[DFT-r2SCAN] LiCuZnAl in F-43m, cubic: atomic volume = 12.9 Å^3/atom
[DFT-r2SCAN] barium zirconate in I4/mcm, tetragonal: atomic volume = 14.9 Å^3/atom [observed: BaZrO3 (Pm-3m): volume = 14.73 Å³/atom (diffraction)]
[r²SCAN+rVV10] Cs2PbC14Bi6 in Pm: atomic volume = 23.2 Å^3/atom
[DFT-r2SCAN] Al2SiO5 in C2/m, monoclinic: atomic volume = 9.1 Å^3/atom [observed: Al2SiO5 (P-1): volume = 9.19 Å³/atom (diffraction)]
[DFT-r2SCAN] palladium dioxide in Pnnm, orthorhombic: atomic volume = 10.4 Å^3/atom
[r²SCAN+rVV10] SrMg4Te5 in P2_13, cubic: atomic volume = 33.6 Å^3/atom
[r²SCAN+D4] As2Se2S in C2/m, monoclinic: atomic volume = 23.6 Å^3/atom
[DFT-r2SCAN] TbMg2Ni in Cmcm, orthorhombic: atomic volume = 20.6 Å^3/atom
[r²SCAN+rVV10] V16Mo16O87Te in R3m, rhombohedral, nonmagnetic calculation: atomic volume = 14.2 Å^3/atom
[r²SCAN+rVV10] Bi4Cu4O4S5 in P2/m, monoclinic: atomic volume = 17.0 Å^3/atom
[DFT-r2SCAN] Zn4AlAsS4 in Cmc2_1, orthorhombic: atomic volume = 20.3 Å^3/atom
[DFT-r2SCAN] CsRuIrSi2 in I-4m2, tetragonal: atomic volume = 24.6 Å^3/atom